First-principles data

compound & space group & system & theory & remark & result & expt. \\
\hline
WS3 & P6/mmm & - & LDA & - & computed bandgap 0.0 eV & - \\
GaAlAsSb & No. 156 & - & HSE & - & computed minimum direct band gap 1.099 eV & - \\
ZnCd3O4 & P-43m & +2.25% uniaxial strain along [001], other dimensions held & GGA-PBE & - & strain-induced change in total energy 2.565 meV/atom; σ (uniaxial, tension positive) 2.520 GPa & - \\
ZrTi3O8 & No. 10 & biaxial ε_∥ = -1%, (010) plane & r²SCAN & - & lowest optical phonon frequency at Γ (imaginary shown as negative) -110.6 cm-1; average ε_∞ 6.407; mean long-wavelength refractive index 2.531 & - \\
HfTaMoSi6 & P2 & +3.6% biaxial strain in the (100) plane & SevenNet-0 (machine-learned potential) & - & atomic volume 15 Å^3/atom & - \\
B2 MgAg & - & external pressure of 8 GPa & GGA-PBEsol & - & electronic DOS in a window of about ±0.2 eV centered on the Fermi energy 0.269 states/eV per atom; average electron speed at the Fermi level 13.06 10⁵ m/s; T_m 1501 K & MgAg (Pm-3m) at ambient pressure: melting point 1093 K \\
CsRbCd2F6 & Fm-3m & - & HSE06@PBE & - & computed bandgap 5.1 eV & - \\
Y6ScGaN8 & C2/m & - & HSEsol & - & computed minimum direct band gap 1.501 eV & - \\
Li2TaNbO6 & No. 148 & +1.5% uniaxial strain parallel to [0001] & MS2 & doubtful & harmonic average of the effective mass of holes over crystal directions 1.855 m_e & - \\
cubic perovskite NaMoO3 & - & - & r²SCAN+rVV10 & doubtful & electronic DOS in a window of about ±0.2 eV centered on the Fermi energy 0.202 states/eV per atom & - \\
moschelite (HgI) & No. 139 & external pressure of 3 GPa & vdW-DF-cx & - & harmonic average of the effective mass of holes over crystal directions 0.350 m_e & - \\
SnSi2O6 & No. 21 & - & PBE+U & - & atomic volume 17 Å^3/atom & - \\
Sr2ZnN2 & No. 139 & - & GGA-PBEsol & doubtful & average ε_∞ 6.451; mean long-wavelength refractive index 2.540 & - \\
MgTiO3 & No. 167 & external pressure of 12 GPa & GGA-PBEsol & - & unit cell dimension a 5.105 Å; c-axis lattice parameter 12.82 Å; D_calc 4.139 g/cm3; average nearest-neighbour interatomic distance 1.924 Å; d_min(Mg–first shell) 1.945 Å; longest Mg–neighbour distance in the first coordination sphere 1.945 Å & MgTiO3 (geikielite, ilmenite type, R-3) at ambient pressure: density 3.896 g/cm³ (299 K, X-ray diffraction) \\
Bi2RuFeO6 & R3 & +3% uniaxial strain along [0001], other dimensions held & r²SCAN & - & electronic DOS in a window of about ±0.2 eV centered on the Fermi energy 0.515 states/eV per atom; spin polarisation near the Fermi level 60.51 %; maximum spin magnetic moment on a single atom 3.961 μB & - \\
HfMoZrTiO8 & No. 3 & - & GGA-PBEsol & - & unit cell dimension a 5.556 Å; b-axis lattice constant 5.561 Å; c-axis lattice parameter 5.753 Å; D_calc 5.777 g/cm3; average nearest-neighbour interatomic distance 1.986 Å; conventional-cell β 118.9 deg & - \\
Mg4CuSe5 & No. 139 & - & GGA-PBEsol & - & unit cell dimension a 3.803 Å; c-axis lattice parameter 26.87 Å; D_calc 4.748 g/cm3; average nearest-neighbour interatomic distance 2.637 Å; d_min(Cu–first shell) 2.570 Å; longest Cu–neighbour distance in the first coordination sphere 2.689 Å & - \\
CuAl3 & No. 123 & - & SCAN & - & computed bandgap 0.0 eV & - \\
Al2NP & No. 160 & +3.38% [0001]/[1-100] shear strain & MACE-MPA-0+D3(BJ) (machine-learned potential) & - & strain-induced change in total energy 2.695 meV/atom; shearing stress 1.722 GPa & - \\
Pd6GeSi2 & P-6 & +2% uniaxial strain along [0001] & GGA-PBE & - & strain-induced change in total energy 1.184 meV/atom; σ (uniaxial, tension positive) 1.350 GPa & - \\
SrCdHf2O6 & No. 225 & - & GGA-PBEsol & - & longitudinal sound velocity v_l (polycrystalline) 6.094 km/s; transverse sound velocity v_t of the polycrystalline aggregate 3.344 km/s; elastic Debye temperature θ_D 465.6 K & - \\
NbSSe & - & sheet, +0.75% uniaxial strain in its plane, at right angles to a shortest lattice vector & r²SCAN & - & electronic DOS in a window of about ±0.2 eV centered on the Fermi energy 0.927 states/eV per atom; strain-induced change in total energy 0.552 meV/atom; uniaxial membrane stress (negative in compression) 0.657 N/m & - \\
LiSbS2 & No. 166 & +1% uniaxial strain parallel to [11-20] & PBE0@PBE & - & computed bandgap 2.0 eV & - \\
RuCoPtSi6 & No. 156 & +2.25% [1-100]/[0001] shear strain & GGA-PBEsol & - & electronic DOS in a window of about ±0.2 eV centered on the Fermi energy 0.379 states/eV per atom; strain-induced change in total energy 2.681 meV/atom; shearing stress 1.014 GPa & - \\
CoRuAl2 & P4/mmm & - & GGA-PBEsol & - & elastic Debye temperature θ_D 578.8 K & - \\
CsKSnCl6 & No. 216 & -0.8% uniaxial strain parallel to [001] & HSE06@PBE & - & computed minimum direct band gap 3.834 eV & - \\
Ni4Al2BiSb & Pm & - & AM05 & - & atomic volume 15 Å^3/atom & - \\
Hf2Ti2VN5 & R-3m & -4.5% uniaxial strain along [11-20] & GGA-PBE & - & c-axis lattice parameter 38.04 Å; D_calc 9.482 g/cm3; average nearest-neighbour interatomic distance 2.134 Å; d_min(N–first shell) 2.084 Å; longest N–neighbour distance in the first coordination sphere 2.240 Å; average Poisson strain 1.167 % & - \\
InGaAsSb & No. 25 & -1.5% uniaxial strain parallel to [010] & BLYP & - & computed bandgap 0.0 eV & - \\
Ga2Te2S & - & sheet & GGA-PBE & - & average nearest-neighbour interatomic distance 2.718 Å; separation of the outermost nuclei along the surface normal 6.390 Å; unit cell dimension a 3.813 Å; Ga-site bond length averaged over the 6 nearest neighbours 2.720 Å & - \\
Cr3BTeO9 & No. 173 & - & PBE+U & - & net magnetization 0.6 Bohr magnetons per atom & - \\
double perovskite Ba2ScTaO6 & Fm-3m & - & r²SCAN & - & harmonic average of the effective mass of holes over crystal directions 1.299 m_e & - \\